[r2SCAN+rVV10] Cu2HgSiS4 [Pmn21], Mn substituting for Si, 1 in 4: net spin magnetisation per cell = 3 μB, highest spin magnetic moment among all atomic sites = 3.654 μB
[r2SCAN meta-GGA] AuPtLaSi2, (100)-oriented film, thickness ≈ 11 Å, indices referred to the ordered cell, Cu substituted for the outermost Au: work function = 4.00 eV
[r2SCAN meta-GGA] Pd6NbSb [P4/mmm]: V/N = 15.8 Å3/atom
[HSE06 hybrid DFT] Au3Ag7Zn [P3] (remark: doubtful): density of states N(E) averaged over approximately E_F ± 0.4 eV = 0.207 states/eV per atom
[PET-OMat-S (machine-learned potential)] Al5NbTi2 [I4/mmm]: V/N = 16.1 Å3/atom
[GGA-PBEsol] CuYS2 [P3m1]: V/N = 19.5 Å3/atom [measured: CuYS2 (Pnma): volume = 21.06 Å³/atom (diffraction)]
[GGA-PBEsol] (110)-oriented chalcopyrite CdSiSb2 surface, thickness t = 6.7 Å: surface energy per unit area = 0.52 J/m²
[BEEF-vdW] (11-20)-oriented PtCoGe4 surface [R-3m], thickness t = 4.1 Å: calculated bandgap energy = 0.00 eV
[PBEsol+SOC] AgCNS [Pnnm], Se substituting for N, 25% Se: net spin magnetisation per cell = 1 μB, highest spin magnetic moment among all atomic sites = 0.322 μB, largest single-atom μ_orb (magnitude) = 0.003 μB
[optB88-vdW] Mg24CSe23 [R3]: calculated largest gap near E_F = 1.815 eV, calculated highest occupied to lowest unoccupied eigenvalue gap = 0.000 eV
[GGA-PBEsol] (100)-oriented Pd2Ta surface [Immm], thickness t = 7.1 Å: density of states N(E) averaged over approximately E_F ± 0.2 eV = 0.794 states/eV per atom
[r2SCAN meta-GGA] delafossite ScCuO2 [R-3m], Si substituting for O, 1 in 14: substitutional energy = 7.65 eV
[r2SCAN+D4] Ga2Ag2Se3Po [C2], As_Se (site 1 of 2), substitution level 1/12 (remark: doubtful): net spin magnetisation per cell = 0.333 μB, highest spin magnetic moment among all atomic sites = 0.083 μB
[vdW-DF3-opt2] Ag2RhSr5 [P-1]: density of states N(E) averaged over approximately E_F ± 0.4 eV = 0.627 states/eV per atom
[BEEF-vdW] alpha-quartz SiO2 [P3_221], Pd_Si, substitution level 1/18: substitutional energy = 11.15 eV
[HSE06 hybrid DFT] AlCo2Si2 [P-3m1], In_Si, substitution level 1/18: density of states N(E) averaged over approximately E_F ± 0.4 eV = 0.263 states/eV per atom
[r2SCAN+SOC] AuZr4N3 [P6_3/mmc], neutral Va_Zr (6-fold site), 48 atoms/cell: density of states N(E) averaged over approximately E_F ± 0.4 eV = 0.399 states/eV per atom
[SOGGA] TiNaCs2Cl6, (110)-oriented film, slab thickness of about 11 Å: density of states N(E) averaged over approximately E_F ± 0.2 eV = 0.646 states/eV per atom, spin polarization near E_F = 100 %, highest spin magnetic moment among all atomic sites = 1.032 μB
[rev-vdW-DF2] D03 AlCu3, Ge_Al, substitution level 1/8 (remark: doubtful: it includes the strain energy of another functional's geometry): substitutional energy = 0.88 eV
[M06-SX] Zn6HgCd3S10 [Pm]: calculated bandgap energy = 2.39 eV
[GAM] Ni5Co7 [Pmm2], neutral Va_Ni (next to 5 Co and 7 Ni), 36-atom cell, Ni-rich growth conditions (remark: doubtful: it includes the strain energy of another functional's geometry): formation enthalpy = 2.25 eV
[r2SCAN+rVV10] Sc2PAs [P4/mmm], Sn_As, substitution level 1/8: density of states N(E) averaged over approximately E_F ± 0.4 eV = 0.198 states/eV per atom
[r2SCAN meta-GGA] MoTiW2Te8 [P-6m2], neutral O_i, 36-atom supercell, elemental reference states (remark: doubtful: it includes the strain energy of another functional's geometry): formation enthalpy = -1.09 eV
[HISS] (001)-oriented InKS surface [Cmcm], thickness t = 9.0 Å (remark: doubtful: it includes the strain energy of another functional's geometry): surface energy per unit area = 0.21 J/m²